| crystal | space group | system | experiment | method | atomic volume [Å3/atom] |
|---|---|---|---|---|---|
| TiRbOSe | Pmm2 | - | - | DFT (LDA) | 23.8 |
| ZnSiN2 (zinc silicon nitride) | P21/c | at 5 GPa | - | PET-OMat-S (machine-learned potential) | 10.9 |
| InBi (indium monobismuthide) | P4/nmm | -2.4% uniaxial strain along [001] | unstrained InBi (P4/nmm): volume = 29.88 Å³/atom (diffraction) | DFT-PBE | 31.0 |
| hcp copper | P63/mmc | - | Cu (Fm-3m): volume = 11.79 Å³/atom (293 K, diffraction) | EAM (force field) | 11.8 |
| löllingite-type ruthenium diarsenide | - | - | volume = 16.61 Å³/atom (diffraction) | DFT (LDA) | 16.3 |
| Hf2SnSiO8 | P-1 | +0.5% biaxial strain in the (010) plane | - | PET-OMat-S+D3(BJ) (machine-learned potential) | 11.3 |
| Pt4GeSi | P-6m2 | - | - | PET-OMat-S (machine-learned potential) | 15.6 |
| Ni3Sb | Pm-3m | - | Ni3Sb (Pmmn): volume = 13.02 Å³/atom (diffraction) | DFT-PBEsol | 12.5 |